Simulation summary

* SnSi2Ge3 [Imm2]: r2SCAN+SOC theoretical direct band gap 0.813 eV
* strontium monoxide (SrO) [P6_3/mmc], started as wurtzite: HSE06@PBE theoretical direct band gap 4.234 eV [expt.: SrO (Fm-3m): smallest direct gap 5.79 eV (at X, at an unstated temperature, by optical measurements, on a single crystal)]
* Ca5As3H [P6_3/mcm], -1% biaxial strain in the (0001) plane: DFT-PBEsol theoretical direct band gap 0.475 eV
* CaMnAsBi [I4/mmm], +4.5% biaxial strain in the (001) plane: HSE03 (remark: doubtful: the step to a band edge, which was taken from another method's bands, may not hold here) theoretical direct band gap 0.561 eV
* HfO2 [P42/nmc], +3% biaxial strain in the (001) plane: DFT-r2SCAN theoretical direct band gap 4.286 eV [expt.: unstrained HfO2 (phase not stated): smallest direct gap 5.9 eV]
* ferroelectric lithium metaniobate, +2.4% biaxial strain in the (10-10) plane, other dimensions held: HSE06@PBE theoretical direct band gap 5.324 eV [expt.: unstrained LiNbO3 (R3c): smallest direct gap 4.12 eV (optical absorption)]
* lithium formate monohydrate (LiCH3O3): optB88-vdW theoretical direct band gap 5.271 eV
* AlCuLa4O8 [C2/m], +2.4% biaxial strain in the (010) plane: DFT-PBEsol theoretical direct band gap 0.561 eV
* GeSi2N4 [Pm], -3.6% biaxial strain in the (100) plane: HSE06@PBE theoretical direct band gap 5.577 eV
* La4N2S3 [Pnnm]: DFT-PBE theoretical direct band gap 1.724 eV
* yttrium orthotantalate (YTaO4) [Cmmm]: DFT (LDA) theoretical direct band gap 2.668 eV [expt.: YTaO4 (C2/c): optical gap 5.0 eV (single crystal, absorption edge from Tauc plots of polarized transmittance)]
* YCl3 [P63/m], at 2 GPa: vdW-DF-C09 theoretical direct band gap 4.015 eV